Task: estimate the PET-MAD-S 1.6 (machine-learned potential) result for titanium disulphide (P$\bar{3}$m1, #164) (remark: doubtful: it includes the strain energy of another functional's geometry).
Answer: formation energy from the elements -1.5 eV per atom
Experimentally, TiS2 (P-3m1) has a formation enthalpy of -426.9 kJ/mol, or -1.475 eV/atom (powder, combustion calorimetry).

Q: What does PET-OMat-S (machine-learned potential) give for ScTlS$_2$ (P6$_3$/mmc, #194)?
A: The formation energy from the elements is -1.4 eV per atom.

Task: estimate the WC result for Pd$_4$Se$_3$S$_5$ (R3, #146) (remark: doubtful: it includes the strain energy of another functional's geometry).
Answer: formation energy from the elements -0.3 eV per atom

Task: estimate the PBE+D4 result for rhombohedral BiAlO3 (R3c) (remark: doubtful: it includes the strain energy of another functional's geometry).
Answer: formation energy from the elements -2.2 eV per atom

Task: estimate the revPBE result for alpha-cristobalite GeO2 (P41212) (remark: doubtful: it includes the strain energy of another functional's geometry).
Answer: formation energy from the elements -1.3 eV per atom
In the lab, GeO2 (phase not stated) shows a formation enthalpy of -580 kJ/mol (298 K).

Q: What does PET-OMAD-S (machine-learned potential) give for WGeSi (C2/m, #12)?
A: The formation energy from the elements is -0.2 eV per atom.

Task: estimate the r²SCAN+SOC result for Cs$_2$PdHgI$_6$ (I4/mmm, #139) (remark: doubtful: it includes the strain energy of another functional's geometry).
Answer: formation energy from the elements -1.1 eV per atom

Task: estimate the rVV10 result for a 2D sheet of boron monoarsenide (Fmm2, #42) (1 layer).
Answer: formation energy from the elements 0.5 eV per atom

Q: What does PBEsol give for cubic Mo$_4$GaSe$_8$?
A: The formation energy from the elements is -0.6 eV per atom.

Task: estimate the PBE result for SrGa$_2$Al$_2$ (C2/m, #12) (remark: doubtful: it includes the strain energy of another functional's geometry).
Answer: formation energy from the elements -0.3 eV per atom

Q: What does LDA give for MoRu (P$\bar{6}$m2, #187) (remark: doubtful: it includes the strain energy of another functional's geometry)?
A: The formation energy from the elements is 0.1 eV per atom.

Task: estimate the PBE result for Ti$_2$SnO$_6$ (C222, #21).
Answer: formation energy from the elements -2.5 eV per atom

Task: estimate the PBE+D3 result for SnGe (F-43m) (remark: doubtful: it includes the strain energy of another functional's geometry).
Answer: formation energy from the elements 0.0 eV per atom

Q: What does PET-OMat-S (machine-learned potential) give for TaTi3Si4 (Pmmm)?
A: The formation energy from the elements is -0.5 eV per atom.

Task: estimate the rev-vdW-DF2 result for CsCl-type NiMn (remark: doubtful: it includes the strain energy of another functional's geometry).
Answer: formation energy from the elements 0.0 eV per atom

Q: What does LDA give for rhombohedral diindium trioxide?
A: The formation energy from the elements is -1.8 eV per atom.
In the lab, it shows a formation enthalpy of -925.92 kJ/mol (α, 298 K).